formula	space group	case	measured	functional	remark	result
InVO4-V	-	-	InVO4 (Cmcm): volume = 13.53 Å³/atom (diffraction)	DFT (r2SCAN)	-	volume per atom 11.0 Å3/atom
TcRhSi2	Pmn21, No. 31	-	-	DFT (r2SCAN)	-	ΔE_f -0.57 eV per atom
KAuSe	P63/mmc	-	-	DFT (r2SCAN)	-	calculated density 6.41 g/cm3; energy relative to the most stable decomposition products 72 meV per atom; cohesive energy E_c 3.04 eV per atom; density of states at the Fermi level 0.03 per eV per atom
RbKBa2F6	P21/m, No. 11	-	-	DFT (r2SCAN)	-	calculated density 4.18 g/cm3; cohesive energy E_c 4.72 eV per atom
CsRbPbSn	C2/c, No. 15	-	-	DFT (r2SCAN)	-	calculated density 4.73 g/cm3; cohesive energy E_c 2.25 eV per atom
YWC2	Pnma, No. 62	-	-	DFT-PBE	-	calculated density 9.43 g/cm3; energy relative to the most stable decomposition products -17 meV per atom; cohesive energy E_c 7.37 eV per atom; density of states at the Fermi level 0.31 per eV per atom
Sr2MnCuP2F	Pmmn	-	-	DFT (r2SCAN)	-	calculated density 4.53 g/cm3; energy relative to the most stable decomposition products 79 meV per atom; cohesive energy E_c 4.25 eV per atom; density of states at the Fermi level 0.08 per eV per atom
MgReB	Fddd	-	-	DFT (r2SCAN)	-	volume per atom 13.6 Å3/atom
AcCuCl4	I41/a, No. 88	-	-	r2SCAN+rVV10	-	volume per atom 25.2 Å3/atom
L12 NbRu3	-	-	-	DFT (r2SCAN)	-	volume per atom 14.5 Å3/atom
Rb2BeCo2S4	P42/nnm	-	-	DFT (r2SCAN)	-	volume per atom 22.2 Å3/atom
Mn2GeO6	P42/mnm, No. 136	transition: Néel	-	r2SCAN+U fit to orders	-	paramagnetic Curie temperature θ_p by total-energy mapping of magnetic orders -71 K; magnon band width W_mag (fit to spin configurations) 13 meV; magnon velocity from energy mapping 4.0 km/s
Heusler Fe2CrSi	-	-	-	DFT (r2SCAN)	-	calculated density 7.36 g/cm3; cohesive energy E_c 4.45 eV per atom
HgPtF6	R-3, No. 148	-	-	DFT (r2SCAN)	-	volume per atom 12.6 Å3/atom
Rb3Cu4F12	I4mm, No. 107	-	-	DFT (r2SCAN)	the magnetic order is undecided	magnetization M 0.26 μ_B/atom
Sr3Fe2O5Cl2	I4/mmm	-	optical gap = 2.2 eV (from a Tauc plot that assumes a direct gap, at room temperature, by spectroscopic ellipsometry, on a single crystal)	r2SCAN+U+rVV10	-	theoretical bandgap energy 2.64 eV